First-principles data

rock-salt zinc monoxide
functional: SCAN
mean atomic volume: 9.7 Å3/atom
expt.: ZnO (P63mc): volume = 11.90 Å³/atom (298 K, diffraction)

NaLuPo2 (space group R-3m), +1.6% uniaxial strain along [11-20]
functional: r2SCAN
mean atomic volume: 33.3 Å3/atom